crystal; symmetry; system; experiment; theory; remark; result
(100) ordered Mg0.4Cd0.2Zn0.4Te surface; I-4m2; 4.4 Å thick film; -; AM05; -; computed smallest valence-to-conduction band gap at the same k-point 2.511 eV
KC2N5H4O6; P1; 2D slab, layer count 2; -; HSE06+D3; -; computed smallest valence-to-conduction band gap at the same k-point 3.115 eV
(100) Pb3Sn2Se5 surface; Immm; 8.5 Å thick film; -; r²SCAN+rVV10; -; computed smallest valence-to-conduction band gap at the same k-point 1.200 eV
(11-20) MgBeZnTe3 surface; P3m1; 10.6 Å thick film; -; HSE06 hybrid DFT; -; computed smallest valence-to-conduction band gap at the same k-point 2.964 eV
Cd4HgS4Te; Cm; -; -; HSE06 hybrid DFT; -; computed smallest valence-to-conduction band gap at the same k-point 0.984 eV
MgZn2SSe2; Imm2; -; -; HSE12; -; computed smallest valence-to-conduction band gap at the same k-point 3.178 eV
HfZr2S3Se3; R3; 2D slab, 1-layer slab; -; HSE06+D3; -; "computed smallest valence-to-conduction band gap at the same k-point 2.186 eV; hole eff. mass (directional harmonic avg.) 0.222 m_0"
tritin tetraoxide; Pbam; -; -; HSE06 hybrid DFT; -; computed smallest valence-to-conduction band gap at the same k-point 1.555 eV
(10-10) CaAuSb surface; P6_3mc; 4.0 Å thick film; -; HSE06 hybrid DFT; -; computed smallest valence-to-conduction band gap at the same k-point 0.892 eV
(100) Na2AgAsS4 surface; I-4; 7.0 Å thick film; -; DFT-LDA; -; computed smallest valence-to-conduction band gap at the same k-point 1.740 eV
In2AlNP2; Imm2; -; -; HISS; -; computed smallest valence-to-conduction band gap at the same k-point 1.053 eV
InTiF5; Imm2; (010) surface, 8.9 Å film; -; r2SCAN meta-GGA; -; computed smallest valence-to-conduction band gap at the same k-point 2.429 eV
(110) KLiO surface; Cmce; 12.8 Å thick film; -; HISS; -; computed smallest valence-to-conduction band gap at the same k-point 3.096 eV
Lu2Te3; Fddd; (001) surface, 18.9 Å film; -; HISS+SOC; -; computed smallest valence-to-conduction band gap at the same k-point 1.496 eV
GaAl4P4As; Cm; (010) surface, 5.8 Å film; -; HSE06 hybrid DFT; -; computed smallest valence-to-conduction band gap at the same k-point 1.294 eV
KCNSe; Pbcm; (010) surface, 13.4 Å film; -; HSE06@PBE; -; computed smallest valence-to-conduction band gap at the same k-point 4.655 eV
LaAgF4; P4/mmm; -; -; vdW-DF-cx; -; computed smallest valence-to-conduction band gap at the same k-point 2.870 eV
Mo3Re2S10; Cm; sheet, 2 layers; -; r²SCAN+D3(BJ); doubtful: the gap is so narrow that the bands may be crossed or inverted; computed smallest valence-to-conduction band gap at the same k-point 0.329 eV
(11-20) BaSrBiAt surface; R3m; 10.0 Å thick film; -; HSE06 hybrid DFT; -; computed smallest valence-to-conduction band gap at the same k-point 1.175 eV
YScInN3; P4/nmm; (100) surface, 9.9 Å film; -; HISS; -; computed smallest valence-to-conduction band gap at the same k-point 1.899 eV
(010) K2AgAuS2 surface; C2/m; 12.6 Å thick film; -; HISS; -; computed smallest valence-to-conduction band gap at the same k-point 3.423 eV
Ca2H3Br; P-3m1; -; -; MGGAC; -; computed smallest valence-to-conduction band gap at the same k-point 3.133 eV
ordered InP0.5As0.5; Pca2_1; -; -; HSEsol; doubtful: the gap is so narrow that the bands may be crossed or inverted; computed smallest valence-to-conduction band gap at the same k-point 0.147 eV
(110) B4CO4 surface; I-4; 12.1 Å thick film; -; HISS; -; computed smallest valence-to-conduction band gap at the same k-point 7.265 eV
(110) Ca3SnSe4 surface; P4/mmm; 5.9 Å thick film; -; HSE06 hybrid DFT; -; computed smallest valence-to-conduction band gap at the same k-point 2.296 eV
BaPb4Se5; Immm; (010) surface, 12.4 Å film; -; HSE06 hybrid DFT; -; computed smallest valence-to-conduction band gap at the same k-point 1.697 eV
Li2BrI; I-42d; (110) surface, 4.3 Å film; -; r2SCAN meta-GGA; -; computed smallest valence-to-conduction band gap at the same k-point 5.609 eV
(11-20) YCuSe2 surface; P3m1; 4.0 Å thick film; -; N12-SX; -; computed smallest valence-to-conduction band gap at the same k-point 2.941 eV
(11-20) SrNiF6 surface; R-3m; 7.1 Å thick film; -; HSE06 hybrid DFT; -; computed smallest valence-to-conduction band gap at the same k-point 4.232 eV
BaZrO3; R-3c; (10-10) surface, 6.8 Å film; bulk BaZrO3 (cubic perovskite, Pm-3m): smallest direct gap = 4.89 eV (UV-visible transmittance); HSEsol; -; computed smallest valence-to-conduction band gap at the same k-point 5.260 eV
(11-20) KMg2Cd2As3 surface; R-3m; 8.8 Å thick film; -; HISS; -; computed smallest valence-to-conduction band gap at the same k-point 1.821 eV
(100) Rb2PtAs2 surface; Cmcm; 6.6 Å thick film; -; HISS; -; computed smallest valence-to-conduction band gap at the same k-point 1.308 eV